Calculated properties

Calculations on sudburyite (PdSb) (P63/mmc) with DFT (PBE) yield an atomic volume of 21.1 Å³ per atom. Experiment gives it a volume of 20.10 Å³/atom (diffraction).